Simulation summary

We ran r²SCAN+rVV10 on tetragonal Ga5AgSe8 (No. 111) and found that its compression modulus is 43 GPa.

We ran DFT-r2SCAN on Zr3Al3N (Fd-3m) and found that its compression modulus is 144 GPa.

We ran DFT-r2SCAN on monoclinic MoNbSi4 (No. 3) and found that its compression modulus is 201 GPa.

We ran DFT-r2SCAN on orthorhombic Sc2Ra2O5 (No. 55) and found that its compression modulus is 105 GPa.

When MgAu2 (Cmcm) is calculated with DFT-r2SCAN, the compression modulus is 109 GPa.

We ran DFT-r2SCAN on calcite LuBO3 and found that its compression modulus is 161 GPa.

When orthorhombic Ni6WTa (No. 25) is calculated with DFT-r2SCAN, the compression modulus is 258 GPa.

We ran r²SCAN+rVV10 on monoclinic OsIn31Te16S32 (No. 8) and found that its compression modulus is 20 GPa.

When orthorhombic Al2Y7Te2 (No. 44) is calculated with DFT-r2SCAN, the compression modulus is 58 GPa.

When L12 Ru3Nb is calculated with DFT-r2SCAN, the compression modulus is 288 GPa.

We ran DFT-r2SCAN on delta-NbN and found that its compression modulus is 326 GPa. When it is measured, the bulk modulus is 292 GPa (single crystal, from measured single-crystal elastic constants).

When tetragonal Al2Ag4Y (No. 139) is calculated with DFT-r2SCAN, the compression modulus is 102 GPa.